Q: What does r2SCAN meta-GGA give for a sheet of WTe₂ (remark: without LO-TO splitting)?
A: The highest zone-center phonon is 246 cm⁻¹.

Task: estimate the DFT (PBE) result for C11b Cr₂Al [No. 139] (+1% uniaxial deformation along [110]) (remark: without LO-TO splitting).
Answer: highest zone-center phonon 379 cm⁻¹

Q: What does SevenNet-0 (machine-learned potential) give for YAlO3 [Imma] (remark: without LO-TO splitting)?
A: The highest zone-center phonon is 735 cm⁻¹.

As measured, ScN (Fm-3m) has a highest zone-centre phonon of 340.7 cm⁻¹ (film, spectroscopic ellipsometry).
Q: What does optB88-vdW give for rock-salt ScN (+0.5% uniaxial deformation along [001]) (remark: without LO-TO splitting)?
A: The highest zone-center phonon is 285 cm⁻¹.

Task: estimate the DFT (PBEsol) result for AuCu3-type ScIn3 [Pm-3m] (-2.4% uniaxial strain along [111]) (remark: without LO-TO splitting).
Answer: highest zone-center phonon 203 cm⁻¹

Task: estimate the MACE-MPA-0 (machine-learned potential) result for Sr3SnTiO7 [I4mm] (remark: without LO-TO splitting).
Answer: highest zone-center phonon 721 cm⁻¹

Task: estimate the MACE-MPA-0 (machine-learned potential) result for VWSi4 [F222] (remark: without LO-TO splitting).
Answer: highest zone-center phonon 412 cm⁻¹

Experiment gives unstrained LiCoO2 (R-3m) a highest zone-centre phonon of 594 cm⁻¹ (powder, Raman mapping).
Q: What does PET-MAD-S 1.6 (machine-learned potential) give for layered LiCoO₂ [No. 166] (-1.5% (11-20) biaxial strain) (remark: without LO-TO splitting)?
A: The highest zone-center phonon is 606 cm⁻¹.

Q: What does DFT (PBEsol) give for FePd₃ [No. 47] (remark: without LO-TO splitting)?
A: The highest zone-center phonon is 224 cm⁻¹.

Q: What does DFT (PBEsol) give for GeSiO₄ [No. 65] (using the SnSiO₄ cell parameters) (remark: without LO-TO splitting)?
A: The highest zone-center phonon is 710 cm⁻¹.

Q: What does DFT (PBEsol) give for CrP₂ [No. 191] (remark: not the ground state; without LO-TO splitting)?
A: The highest zone-center phonon is 261 cm⁻¹.

As measured, unstrained GaSe (γ, R3m) has a highest zone-centre phonon of 307.4 cm⁻¹ (single crystal, 298 K, A1 mode, Raman scattering).
Task: estimate the rev-vdW-DF2 result for 3R-GaSe (+2.4% (0001) biaxial strain) (remark: without LO-TO splitting).
Answer: highest zone-center phonon 287 cm⁻¹

Q: What does r2SCAN meta-GGA give for half-Heusler NiMnSb [No. 216] (remark: without LO-TO splitting)?
A: The highest zone-center phonon is 232 cm⁻¹.

Task: estimate the PET-OMAD-S (machine-learned potential) result for GaAl₂ [No. 164] (+3% uniaxial deformation along [0001]) (remark: without LO-TO splitting).
Answer: highest zone-center phonon 252 cm⁻¹

Q: What does DFT-LDA give for Sn₂Ge₂Se₃Te [No. 123] (remark: without LO-TO splitting)?
A: The highest zone-center phonon is 147 cm⁻¹.

Task: estimate the MACE-MPA-0 (machine-learned potential) result for FeNiO2 [P4/mmm] (remark: without LO-TO splitting).
Answer: highest zone-center phonon 429 cm⁻¹

Q: What does MACE-MPA-0 (machine-learned potential) give for PdIn [No. 221] (remark: without LO-TO splitting)?
A: The highest zone-center phonon is 131 cm⁻¹.

Q: What does DFT (PBEsol) give for L12 PdCo₃ (remark: without LO-TO splitting)?
A: The highest zone-center phonon is 243 cm⁻¹.

Task: estimate the PET-OMat-S (machine-learned potential) result for WNi [No. 123] (-3.6% (001) biaxial strain, out-of-plane dimension fixed) (remark: without LO-TO splitting).
Answer: highest zone-center phonon 261 cm⁻¹

Task: estimate the PET-OMAD-S (machine-learned potential) result for Sn₂Ge₃Si₃ [No. 6] (remark: without LO-TO splitting).
Answer: highest zone-center phonon 416 cm⁻¹

Task: estimate the MACE-MPA-0 (machine-learned potential) result for Co2PBr [P-6m2] (remark: without LO-TO splitting).
Answer: highest zone-center phonon 271 cm⁻¹

Q: What does PET-OMAD-S (machine-learned potential) give for TaNbO5 [Pm] (+2.4% biaxial strain in the (001) plane) (remark: without LO-TO splitting)?
A: The highest zone-center phonon is 796 cm⁻¹.

Q: What does MACE-MPA-0 (machine-learned potential) give for MoW3 [Fm-3m] (on the lattice of Nb3Mo) (remark: without LO-TO splitting)?
A: The highest zone-center phonon is 173 cm⁻¹.

Q: What does PET-OMAD-S (machine-learned potential) give for W₄Mo₂Ir₃Ag₃ [No. 6] (remark: without LO-TO splitting)?
A: The highest zone-center phonon is 237 cm⁻¹.